DFT results

| Compound | Space group | System | observed | Functional | Remark | Result |
|---|---|---|---|---|---|---|
| Zn2In2S5 | R3m | - | - | DFT (r2SCAN) | - | energy of formation -0.8 eV per atom |
| NaCl-type RbBr | - | - | C44 3.8 GPa (295 K) | vdW-DF3-opt2 | - | elastic constant C33 39.8 GPa; elastic constant C44 3.7 GPa; elastic constant C66 3.7 GPa |
| Heusler Ru2HfSn | - | - | - | rVV10 | - | volume 17 Å³ per atom |
| YbAgGe | P-62m | - | C33 39.7 GPa (hexagonal, single crystal, 4.2 K, zero field, ultrasonic phase comparison), C44 34.4 GPa (ZrNiAl type, single crystal, 4.2 K, ultrasonic phase comparison), C66 25 GPa (hexagonal, single crystal, 4.2 K, zero field, ultrasonic phase comparison) | DFT (LDA) | - | elastic constant C33 122 GPa; elastic constant C44 60.1 GPa; elastic constant C66 37.9 GPa |
| corundum-type Co4Nb2O9 | - | using the r2SCAN+U-optimized structure | - | hybrid DFT (HSE06) | on the structure from r²SCAN+U, of the electrons alone, at long wavelengths | refractive index 2.20; birefringence 0.0893 |
| MnSiO3 | P21/c | - | MnSiO3 (rhodonite, P-1): formation enthalpy -1319 kJ/mol (298.15 K) | HSEsol | - | energy of formation -2.6 eV per atom |
| spinel CdCr2Se4 | Fd-3m | - | Debye temperature 237 K (polycrystal, calorimetric, low-temperature heat capacity) | BEEF-vdW | - | longitudinal speed of sound 4.14 km/s; transverse speed of sound 2.10 km/s; Debye temperature 242 K |
| perovskite GdScO3 | - | - | - | B3LYP | - | spin moment of Gd 6.86 μB |
| zinc-blende GaP | F-43m | - | volume 20.24 Å³/atom (diffraction) | BLYP | - | volume 22 Å³ per atom |
| Ba2CuTeO6 | C2/m | - | Ba2CuTeO6 (I4/m): volume 13.50 Å³/atom (diffraction) | optB86b-vdW | - | volume 14 Å³ per atom |
| Rh2O3 | R-3c | geometry optimized with r2SCAN | Rh2O3 (III, Pbca): band gap 1.2 eV | DD-RSH-CAM with spin-orbit coupling | - | calculated least direct gap 2.77 eV |
| scheelite-type CaMoO4 | I41/a | - | highest zone-centre phonon 877 cm⁻¹ (Raman spectroscopy) | optB88-vdW | without LO-TO splitting | top optical phonon 862 cm⁻¹ |
| SrCu2O2 | I41/amd | - | - | vdW-DF3-opt2 | - | energy of formation -1.5 eV per atom |
| Sr2YNbO6 | P21/c | - | band gap 3.9 eV (powder, diffuse reflectance) | PBE0 | - | calculated least direct gap 5.73 eV |
| Na3As-type Na3Sb | - | r2SCAN+rVV10 optimized structure | band gap 1.1 eV (hexagonal, Na3As type, n-type) | G₀W₀@r²SCAN | - | calculated least direct gap 1.56 eV |
| A15 Nb3Al | Pm-3n | - | formation enthalpy -77 kJ/mol (powder, 298 K, Knudsen effusion vapour pressure) | DFT (r2SCAN) | - | energy of formation -0.2 eV per atom |
| Bi12SiO20 | I23 | - | C44 25 GPa (cubic, single crystal) | PBE0 | - | elastic constant C33 121 GPa; elastic constant C44 17.2 GPa; elastic constant C66 17.2 GPa |
| CsCl-type FeAl | - | - | ordered moment 0 μB (for Fe) | DFT (LDA) | - | spin moment of Fe 0.64 μB |
| Ni3Sn4 | C2/m | - | shear modulus 50 GPa (293 K, from Young's modulus and Poisson's ratio measured in compression), Young's modulus 135.3 GPa (nanoindentation), Poisson's ratio 0.33 (monoclinic) | rev-vdW-DF2 | - | isotropic shear modulus 49.1 GPa; isotropic Young's modulus 127 GPa; isotropic Poisson's ratio 0.295; elastic constant C11 181 GPa; elastic constant C12 68.1 GPa; elastic constant C13 62.9 GPa |
| CsInCl3 | I4/m | - | - | AM05 | it relaxed far from the starting structure | volume 34 Å³ per atom |
| HgIn2S4 | Fd-3m | on the r2SCAN structure | smallest direct gap 1.75 eV (optical reflection) | hybrid DFT (HSE06) | - | calculated least direct gap 1.69 eV |
| cubic NiO | - | using the r2SCAN+U-optimized structure | band gap 3.7 eV (rock salt) | r²SCAN+U with independent particles and G0W0's gap, where absorption reaches 1 per μm | by direct transitions alone, 0.34 eV above the indirect gap | calculated optical gap 4.00 eV |
| AlB2-type TiB2 | P6/mmm | - | a = 3.028, c = 3.228 Å | AM05 | - | lattice constant a 3.016 Å; lattice constant c 3.176 Å |
| rhombohedral Bi2Se3 | R-3m | - | band gap 0.27 eV (tetradymite, 298 K) | r²SCAN+D4 | - | calculated least direct gap 0.70 eV |